We ran DFT-HSE06 on the (100) facet of orthorhombic Sc2S2Se [Immm, orthorhombic] (11.1 Å thin film) and found that its surface energy is 1.00 J/m².

When the (010) surface of Au2Sn2Sb [Cmc21] (6.3 Å film) is calculated with HSE12s (remark: doubtful), the density of states within about 0.2 eV of the Fermi level is 0.457 states/eV per atom.

When trigonal As2PS6 [P-31m, trigonal] is calculated with HSE06+D3(BJ) (remark: doubtful: it includes the strain energy of another functional's geometry), the energy of mixing from AsS2 and PS2 in the P-3m1 structure is -43.45 meV/atom.

We ran HLE17 on the (100) facet of tetragonal BaZrN2 [P4/nmm, tetragonal] (4.1 Å thin film) and found that its theoretical smallest direct gap is 2.384 eV. In the lab, bulk BaZrN2 (P4/nmm) shows a smallest direct gap of 1.99 eV (298 K, diffuse reflectance).

We ran BEEF-vdW on Pb_{In} in hexagonal ScZrIn [P63/mmc, hexagonal] (on 1 of 12 sublattice sites) (remark: doubtful: it includes the strain energy of another functional's geometry) and found that its substitution energy is 0.05 eV.

We ran rev-vdW-DF2 on Pd_{i}^{0} in tetragonal NaPdTl2F6 [I4/mmm, tetragonal] (supercell size: 30 atoms, reference: pure elements) (remark: doubtful: it includes the strain energy of another functional's geometry) and found that its formation energy is 2.30 eV.

When monoclinic Sc6GeTe5 [C2/m, monoclinic] is calculated with DFT-HSE06, the density of states within about 0.4 eV of the Fermi level is 0.443 states/eV per atom.

We ran r²SCAN0 on Ir substituting for Al (next to 1 N) in Al6C3N2 [R-3m] (1 in 24) (remark: doubtful: the moment doesn't fit the electron count, so bands are partly filled on this k-mesh) and found that its theoretical widest gap near the Fermi level is 1.981 eV, its theoretical gap between filled and empty levels is 0.000 eV, its net spin moment of the cell is 1 μB and its largest spin moment on one atom is 0.331 μB.

When Mn_{Fe} in hexagonal Sr2FeGa3 [P63/mmc, hexagonal] (on 1 of 6 sublattice sites) is calculated with DFT-r2SCAN (remark: not the ground state; doubtful), the substitution energy is -0.71 eV.

When a neutral Zr vacancy (8-fold site) in Zr3CoSi3 [C2/m] (42-atom cell, from the pure elements) is calculated with DFT-r2SCAN, the formation energy is 3.99 eV.

We ran DFT (LDA) on the (11-20) facet of trigonal RuIrPd [P3m1, trigonal] (5.4 Å thin film) (remark: doubtful: it includes the strain energy of another functional's geometry) and found that its surface energy is 3.36 J/m².

When Se_{Br} (5-fold site) in orthorhombic Li2MnBr4 [Cmmm, orthorhombic] (on 1 of 16 sublattice sites) is calculated with r²SCAN+rVV10, the net spin moment of the cell is 19 μB and the largest spin moment on one atom is 4.592 μB.

When the (100) facet of tetragonal Fe4CoPt3 [I4/mmm, tetragonal] (9.4 Å thin film) is calculated with DFT-PBEsol, the density of states within about 0.2 eV of the Fermi level is 0.953 states/eV per atom, the spin polarisation near the Fermi level is -56.69 % and the largest spin moment on one atom is 3.050 μB.

When the (110) facet of tetragonal CaY2Cu [P4/mmm, tetragonal] (12.4 Å thin film) is calculated with r²SCAN+SOC, the work function is 2.96 eV.

We ran DFT (LDA) on a sheet of W2Se3Te [P2/m] (1 layer) and found that its cleavage energy is 0.32 J/m².

We ran DFT-r2SCAN on Se substituting for S (next to 2 Ag and 2 As) in Ag2AsS3 [Cm] (1 in 15) and found that its density of states within about 0.4 eV of the Fermi level is 0.318 states/eV per atom.

We ran DFT-r2SCAN on cubic Si4Sn3Ge [P-43m, cubic] and found that its density of states within about 0.4 eV of the Fermi level is 0.023 states/eV per atom.

We ran DFT-HSE06 on rhombohedral Ca3Ag2Al7 [R-3m, rhombohedral] and found that its density of states within about 0.4 eV of the Fermi level is 0.325 states/eV per atom.

When the (10-10) facet of trigonal Fe7Co2 [P-3m1, trigonal] (10.3 Å thin film) is calculated with PET-OMat-S (machine-learned potential), the surface energy is 2.68 J/m².

We ran DFT-HSE06 on the (010) surface of MgMnZn6 [Amm2] (4.1 Å film) and found that its theoretical band gap is 0.00 eV.

We ran r²SCAN+D4 on Au substituting for Zn in La2Zn2In3 [P21/m] (1 in 8) (remark: doubtful: the average over energy may be far from the value at the Fermi level itself, and can even change the other way) and found that its density of states within about 0.4 eV of the Fermi level is 0.471 states/eV per atom.

When monoclinic MnFe2CoNi6 [P21/m, monoclinic] is calculated with DFT-r2SCAN, the density of states within about 0.4 eV of the Fermi level is 0.571 states/eV per atom, the spin polarisation near the Fermi level is -43.84 %, the largest spin moment on one atom is 3.611 μB and the energy of mixing from MnFe3Ni6 and MnCo3Ni6 in the P21/m structure is -23.27 meV/atom.

We ran DFT-HSE06 on the (110) facet of wolframite-type scandium niobate [P2/c, monoclinic] (7.3 Å thin film) and found that its ionization energy is 7.73 eV.

When the (010) facet of monoclinic Ga3AlAs2Sb2 [Cm, monoclinic] (10.5 Å thin film) is calculated with DFT-r2SCAN, the electron affinity is 4.15 eV.